Computed values

Q: What does r2SCAN meta-GGA give for trigonal LaScWO$_6$ (P312)?
A: The E$_{form}$ is -3.26 eV per atom.

Q: What does vdW-DF2 give for Ba3In2O6 (I4/mmm)?
A: The refractive index at 589 nm is 2.282, the extinction coefficient κ (λ = 589 nm) is 0.236, the refractive index at 193 nm is 1.845 and the extinction coefficient κ (λ = 193 nm) is 1.000.

Q: What does r2SCAN meta-GGA give for MgZn6S6Se (R3m) (-2% biaxial strain in the (0001) plane)?
A: The strain component in the direction normal to (0001) is 1.303 %.

Q: What does GFN1-xTB (tight binding) give for cubic Pt$_7$Ag (Fm$\bar{3}$m)?
A: The lowest optical phonon frequency at Γ (imaginary shown as negative) is 80.77 cm-1.

Task: estimate the HSE06 hybrid DFT result for AgSc4AlSe8 (P-42m) (-1.2% uniaxial strain along [100]).
Answer: unit-cell edge length c 11.53 angstrom, crystal density 3.820 g/cm³, average nearest-neighbour interatomic distance 2.489 angstrom, minimum first-shell distance around Ag 2.677 angstrom, distance from Ag to its farthest first-shell neighbor 2.677 angstrom and mean strain normal to the load axis 0.501 %

Q: What does PBE+U give for orthorhombic Eu$_3$Rh$_8$B$_6$ (Fmmm)?
A: The volume per atom is 14.1 Å³/atom.
Experiment gives it a volume of 13.71 Å³/atom (diffraction).

Task: estimate the DFT (PBEsol) result for monoclinic YAlPAs (Cm).
Answer: E$_{form}$ -0.79 eV per atom

Task: estimate the HSE06 hybrid DFT result for Sc4RhCo2Hg (R-3m).
Answer: net spin moment 0.34 μB/atom

Q: What does HSE06+D3 give for 3R-molybdenum diselenide?
A: The a-axis lattice constant is 3.265 angstrom, the unit-cell edge length c is 19.63 angstrom, the crystal density is 6.977 g/cm³, the average nearest-neighbour interatomic distance is 2.506 angstrom, the minimum first-shell distance around Se is 2.506 angstrom and the distance from Se to its farthest first-shell neighbor is 2.507 angstrom.
In the lab, it shows a = 3.292, c = 19.392 Å (3-layer polytype, powder). In the lab, MoSe2 (P63/mmc) shows a density of 6.9 g/cm³.

Task: estimate the DFT (PBEsol) result for monoclinic ordered TlBr$_{0.8}$I$_{0.2}$ (C2/m).
Answer: volume per atom 36.0 Å³/atom

Q: What does r2SCAN meta-GGA give for trigonal GaAl$_3$N$_2$P$_2$ (P3m1) (+1.5% biaxial strain in the (11-20) plane, other dimensions held)?
A: The average nearest-neighbour interatomic distance is 2.079 angstrom, the minimum first-shell distance around Al is 1.910 angstrom and the distance from Al to its farthest first-shell neighbor is 2.382 angstrom.

Q: What does MACE-MPA-0 (machine-learned potential) give for Zr4Co4AlSn (C2/m) (remark: without LO-TO splitting)?
A: The highest-frequency Γ mode without LO–TO splitting is 350 cm-1.

Q: What does r2SCAN meta-GGA give for LiAlW2O8 (P-3m1)?
A: The E$_{form}$ is -2.51 eV per atom.

Task: estimate the WC result for tetragonal ordered Hf$_{0.75}$Zr$_{0.25}$O$_2$ (P$\bar{4}$m2) (-2% biaxial strain in the (110) plane).
Answer: calculated band gap 4.24 eV

Task: estimate the r2SCAN+D3(BJ) result for trigonal In$_3$Ga$_5$Se$_5$S$_3$ (P3m1) (at 2 GPa).
Answer: electron effective mass 0.15 mₑ

Task: estimate the DD-r2SCANH result for monoclinic cesium tetrafluoroarsenate(III) (C2).
Answer: calculated band gap 8.91 eV